Calculated properties

ZnIn2VO6 (space group P1) by DFT-PBEsol (remark: doubtful) -> calculated largest energy gap near the Fermi level 1.729 eV
La3Cu3Sb4 (space group I-43d) by DFT-HSE06 -> calculated largest energy gap near the Fermi level 0.543 eV, calculated occupied-unoccupied gap 0.543 eV
Zn2SnSe4 (space group I-4), point defect Pb(Sn), substitution level 1/5 by DFT-HSE06 -> calculated largest energy gap near the Fermi level 1.400 eV, calculated occupied-unoccupied gap 1.400 eV
ScAlN2 (space group C2/m), Ge substituting for Al (site 3 of 3), 1 in 8 by DFT-PBEsol -> calculated largest energy gap near the Fermi level 0.764 eV, calculated occupied-unoccupied gap 0.000 eV
Mg2Zn4S5Se (space group Cm), point defect Ga(Zn) (site 2 of 4), substitution level 1/12 by M06-SX -> calculated largest energy gap near the Fermi level 2.286 eV, highest spin magnetic moment among all atomic sites 0.229 μB
rock-salt SnSe (space group Fm-3m) by PBE0-1/3 (remark: doubtful) -> calculated largest energy gap near the Fermi level 0.320 eV, calculated occupied-unoccupied gap 0.320 eV; vs expt.: SnSe (Pnma): band gap 0.85 eV (300 K, infrared absorption edge)
Ga2Al2P3As (space group Pm) by r2SCAN0 -> calculated largest energy gap near the Fermi level 3.029 eV, calculated occupied-unoccupied gap 3.029 eV
Rb2CaNiF6 (space group Fm-3m), point defect Ca(Rb)×, 30-atom simulation cell by DFT-HSE06 -> calculated largest energy gap near the Fermi level 2.913 eV, calculated occupied-unoccupied gap 0.000 eV, net μ_spin per cell 5 μB, highest spin magnetic moment among all atomic sites 1.805 μB